1. tetragonal TiGeO₄ [I-4]: PBEsol second-order elastic constant C33 40.70 GPa, second-order elastic constant C44 3.79 GPa, Poisson's ratio (Hill) 0.144, longitudinal sound velocity vl (polycrystalline) 3.059 km s⁻¹, vt (polycrystal) 1.972 km s⁻¹, Debye temperature derived from elastic moduli 233.4 K
2. BaC4O4 [I41/amd]: MS0 (remark: doubtful) reciprocal of the direction-averaged inverse hole effective mass 3.007 m₀
3. cubic SnO₂ [Fd-3m], +4.5% [110]/[001] shear strain: HSE06@PBE theoretical minimum direct band gap 3.503 eV [experiment: SnO2 (P42/mnm): band gap 3.5 eV (n-type electrode)]
4. rhombohedral InGa₃Al₃Sb₇ [R3m]: r2SCAN reciprocal of the direction-averaged inverse hole effective mass 0.135 m₀, Voigt–Reuss–Hill shear modulus 31.45 GPa, modulus of elasticity (Hill average) 78.65 GPa, second-order elastic constant C11 99.12 GPa, second-order elastic constant C12 31.27 GPa
5. orthorhombic V₂FeC₂ [Cmc2₁]: MS-B86bl net spin moment 0.3 Bohr magnetons per atom
6. In2GaAlSb4 [Amm2]: MACE-MPA-0 (machine-learned potential) Voigt–Reuss–Hill shear modulus 20.71 GPa, modulus of elasticity (Hill average) 53.98 GPa, Poisson's ratio (Hill) 0.303, empirical Vickers hardness estimate 3.127 GPa, longitudinal sound velocity vl (polycrystalline) 3.777 km s⁻¹, vt (polycrystal) 2.007 km s⁻¹
7. ZrGeO4 [P21/c]: rigid-ion Morse (force field) bulk modulus K 265 GPa [experiment: ZrGeO4 (I41/a): bulk modulus 238 GPa (high-pressure angle-dispersive powder X-ray diffraction)]
8. cubic NbPt₃ [Pm-3m]: r2SCAN+SOC electronic density of states near the Fermi level (within about 0.2 eV) 1.301 states/eV per atom, average band velocity magnitude at EF 2.357 10⁵ m/s
9. tetragonal ZrTi₂N₃ [I4/mmm], -1.5% [110] uniaxial strain: r2SCAN cell length a 3.084 Å, length of lattice vector c 13.17 Å, calculated density 6.072 g/cm3, average distance from each atom to its closest neighbor 2.094 Å, shortest Zr nearest-neighbour distance 2.160 Å, largest Zr–ligand distance in the first coordination shell 2.229 Å
10. BC8 C: GW (G0W0@PBE) theoretical Eg 3.7 eV [experiment: C (diamond, Fd-3m): band gap 5.6 eV (0 K)]
11. trigonal BaBiSbO₆ [P312], fixed BaBiAsO₆ cell: mBJ theoretical minimum direct band gap 3.790 eV
12. trigonal Mg₃Cd₂ZnS₆ [P3m1]: r2SCAN theoretical Eg 2.2 eV
13. orthorhombic SiCl₂F₃I [Cmce]: r2SCAN+D3(BJ) average volume per atom 23 Å3/atom
14. monoclinic Pb₂CN₂Cl₂ [C2/m]: r2SCAN bulk modulus K 40 GPa
15. rhombohedral LaZnPS [R-3m]: PET-MAD-S 1.6 (machine-learned potential) enthalpy of formation -1.4 eV atom⁻¹
16. tetragonal Sc₅GeS₄ [I4/m]: SevenNet-l3i5 (machine-learned potential) (remark: without LO-TO splitting) highest optical phonon frequency at Γ 276 cm⁻¹
17. monoclinic Y₃AsS [P2₁/m], fixed Sc₃AsS cell: r2SCAN average distance from each atom to its closest neighbor 2.611 Å, average distance from the Y site to its first coordination shell 2.686 Å
18. trigonal HfVSn₂S₈ [P3m1], (0001) plane strained biaxially by +0.5%: rev-vdW-DF2 electronic density of states near the Fermi level (within about 0.4 eV) 0.259 states/eV per atom, spin polarisation near the Fermi level 76.78 %, max. atomic spin moment ms 1.187 Bohr magnetons, ΔE vs. the undeformed cell 0.495 meV/atom, average of the two in-plane principal stresses (tension taken as positive) 0.711 GPa
19. tetragonal Pd₆IrPt [P4/mmm]: PBEsol+DMFT largest persistent d-electron local moment in the paramagnet 0.073 Bohr magnetons, largest instantaneous d-shell magnetic moment 0.781 Bohr magnetons, quasi-particle mass in units of the bare band mass 1.084
20. NiIr2Si2 [P-3m1]: HSE06 theoretical Eg 0.0 eV
21. RhPtCu2Al2 [Fmm2]: HSE06 electronic density of states near the Fermi level (within about 0.2 eV) 0.343 states/eV per atom
22. YIr2Zn3 [P6/mmm]: LDA (remark: doubtful: it includes the strain energy of another functional's geometry) enthalpy of formation -0.4 eV atom⁻¹
23. BaAuAlH6 [F-43m]: PET-MAD-S 1.6 (machine-learned potential) (remark: without LO-TO splitting) highest optical phonon frequency at Γ 1235 cm⁻¹
24. rhombohedral Cd₃SnSeTe₃ [R3m]: MACE-MPA-0 (machine-learned potential) average volume per atom 29 Å3/atom